First-principles data

Q: What does DFT (r2SCAN) give for Sn1 Te4 Zn3 in I-42m?
A: The lowest optical phonon at the zone centre (negative if imaginary) is 28.75 cm⁻¹.

Task: estimate the hybrid DFT (HSE06) result for NbZn2 in Immm (on the lattice of NbPd2).
Answer: lowest optical phonon at the zone centre (negative if imaginary) 110.0 cm⁻¹

Q: What does PET-OMAD-S (machine-learned potential) give for Mn2 Ta1 Ti4 V3 in Amm2 (+3% [100] uniaxial strain)?
A: The lowest optical phonon at the zone centre (negative if imaginary) is 28.71 cm⁻¹.

Task: estimate the PET-MAD-S 1.6 (machine-learned potential) result for F6 Mg1 W1 in Fm-3m.
Answer: lowest optical phonon at the zone centre (negative if imaginary) 70.35 cm⁻¹

Q: What does DFT (r2SCAN) give for Mg1 N1 Y3 in Pmmm?
A: The lowest optical phonon at the zone centre (negative if imaginary) is 99.12 cm⁻¹.

Q: What does DFT (r2SCAN) give for Ge2SiN4 in Fd-3m (+2% biaxial strain in the (111) plane)?
A: The lowest optical phonon at the zone centre (negative if imaginary) is 140.5 cm⁻¹, the mean lattice thermal conductivity at 300 K is 34.88 W/(m K), the lattice thermal conductivity across the c axis at 300 K is 33.51 W/(m K), the lattice thermal conductivity along the c axis at 300 K is 37.60 W/(m K) and the mean lattice thermal conductivity at 300 K with a single isotope of each element is 36.74 W/(m K).

Q: What does GFN1-xTB (tight binding) give for C4 Nb1 V4 in I4/m?
A: The lowest optical phonon at the zone centre (negative if imaginary) is 129.2 cm⁻¹.

Q: What does EAM (force field) give for Ag1 Cu4 Pt4 Ti1 in Pmmm (at a pressure of 20 GPa)?
A: The lowest optical phonon at the zone centre (negative if imaginary) is 34.42 cm⁻¹.

Task: estimate the hybrid DFT (HSE06) result for As2 Eu1 I1 O4 in P4/mmm.
Answer: lowest optical phonon at the zone centre (negative if imaginary) -272.9 cm⁻¹

Q: What does SevenNet-0 (machine-learned potential) give for As1 Ga2 N1 in P3m1 (+0.5% (11-20) biaxial strain)?
A: The lowest optical phonon at the zone centre (negative if imaginary) is 42.65 cm⁻¹.

Q: What does DFT (r2SCAN) give for NaGeCl3 in R3c (+2.25% biaxial strain in the (0001) plane)?
A: The lowest optical phonon at the zone centre (negative if imaginary) is 39.77 cm⁻¹, the mean electronic relative permittivity is 2.631, the long-wavelength refractive index (mean over directions) is 1.622 and the birefringence (extraordinary less ordinary index) is -0.039.

Q: What does BLYP give for Fe1 S1 in P63/mmc?
A: The lowest optical phonon at the zone centre (negative if imaginary) is -62.06 cm⁻¹.

Task: estimate the DFT (r2SCAN) result for Ni2 Ru1 W1 in I-4m2.
Answer: lowest optical phonon at the zone centre (negative if imaginary) 147.5 cm⁻¹

Task: estimate the DFT (r2SCAN) result for wurtzite ZnO in P63mc (+2% uniaxial strain along [11-20]).
Answer: lowest optical phonon at the zone centre (negative if imaginary) 91.95 cm⁻¹, mean lattice thermal conductivity at 300 K 48.00 W/(m K), lattice thermal conductivity across the c axis at 300 K 46.71 W/(m K), lattice thermal conductivity along the c axis at 300 K 50.58 W/(m K) and mean lattice thermal conductivity at 300 K with a single isotope of each element 53.02 W/(m K)
Experimentally, unstrained ZnO (P63mc) has a thermal conductivity of 60 W/(m K) (ceramic, 298 K, 0.5% porosity) and a thermal conductivity of 55 W/(m K) (along c, 295 K, time-domain thermoreflectance). Experimentally, unstrained ZnO (wurtzite, P63mc) has a thermal conductivity of 60 W/(m K) (in the basal plane).

Task: estimate the DFT (LDA) result for Cd1 Pb1 S1 Se1 in C2/m.
Answer: lowest optical phonon at the zone centre (negative if imaginary) 52.92 cm⁻¹

Task: estimate the DFT (LDA) result for In3As2P in I-4m2.
Answer: lowest optical phonon at the zone centre (negative if imaginary) 50.21 cm⁻¹

Q: What does PET-OMAD-S (machine-learned potential) give for Al1 La1 O3 in P21/m (remark: doubtful: it relaxed to a cell whose proportions differ from the given one's by over 8%)?
A: The lowest optical phonon at the zone centre (negative if imaginary) is 81.63 cm⁻¹.

Task: estimate the DFT-PBEsol result for Cl1 Cs2 Li1 O1 in P4/mmm (remark: doubtful: two programs disagree under PBEsol).
Answer: lowest optical phonon at the zone centre (negative if imaginary) -38.26 cm⁻¹

Q: What does MACE-MPA-0 (machine-learned potential) give for Cu1 Ga1 Hf4 in I422 (with the lattice vectors of Ta4CuGa)?
A: The lowest optical phonon at the zone centre (negative if imaginary) is 99.69 cm⁻¹.

Q: What does DFT-PBEsol give for SrScInSnO6 in R3?
A: The lowest optical phonon at the zone centre (negative if imaginary) is 120.5 cm⁻¹, the mean electronic relative permittivity is 4.487, the long-wavelength refractive index (mean over directions) is 2.118 and the birefringence (extraordinary less ordinary index) is -0.076.

Task: estimate the hybrid DFT (HSE06) result for C2 Ti3 in P-3m1.
Answer: lowest optical phonon at the zone centre (negative if imaginary) 170.4 cm⁻¹

Task: estimate the DFT-PBEsol result for Au1 Lu1 Te2 in R-3m.
Answer: lowest optical phonon at the zone centre (negative if imaginary) 39.98 cm⁻¹

Q: What does DFT-PBEsol give for B1 Ga1 In1 P3 in P63mc (-1% (0001) biaxial strain)?
A: The lowest optical phonon at the zone centre (negative if imaginary) is 38.45 cm⁻¹.

Q: What does PET-OMAD-S (machine-learned potential) give for MgCd2S2Te in P3m1 (at 6 GPa)?
A: The lowest optical phonon at the zone centre (negative if imaginary) is 23.80 cm⁻¹.

Task: estimate the PET-OMAD-S (machine-learned potential) result for Ti4GeC2P in P-6m2.
Answer: lowest optical phonon at the zone centre (negative if imaginary) 114.7 cm⁻¹

Q: What does DFT (r2SCAN) give for Au2 Mo3 in I4/mmm (with the lattice vectors of Ta3Au2)?
A: The lowest optical phonon at the zone centre (negative if imaginary) is 76.06 cm⁻¹.

Task: estimate the DFT (r2SCAN) result for Ag2 Br6 Pb1 Sn1 in Cm.
Answer: lowest optical phonon at the zone centre (negative if imaginary) 15.81 cm⁻¹, mean electronic relative permittivity 4.017 and long-wavelength refractive index (mean over directions) 2.004

Task: estimate the DFT (r2SCAN) result for alpha-V2O5.
Answer: lowest optical phonon at the zone centre (negative if imaginary) 66.02 cm⁻¹, mean electronic relative permittivity 5.008 and long-wavelength refractive index (mean over directions) 2.238
As measured, it has an electronic permittivity of 4 and a refractive index of 2.42.

Task: estimate the DFT (r2SCAN) result for Pt2 Rh1 Sc1 in P4/mmm (-2% [100] uniaxial strain).
Answer: lowest optical phonon at the zone centre (negative if imaginary) 117.3 cm⁻¹

Task: estimate the DFT-PBEsol result for C2 Ga1 Zn1 Zr4 in P-6m2.
Answer: lowest optical phonon at the zone centre (negative if imaginary) 51.08 cm⁻¹

Q: What does optB88-vdW give for Al1 Hf1 Zr6 in P-6m2?
A: The lowest optical phonon at the zone centre (negative if imaginary) is 69.54 cm⁻¹.

Task: estimate the rVV10 result for GeIBr2 in C2/m (at 2 GPa).
Answer: lowest optical phonon at the zone centre (negative if imaginary) 25.93 cm⁻¹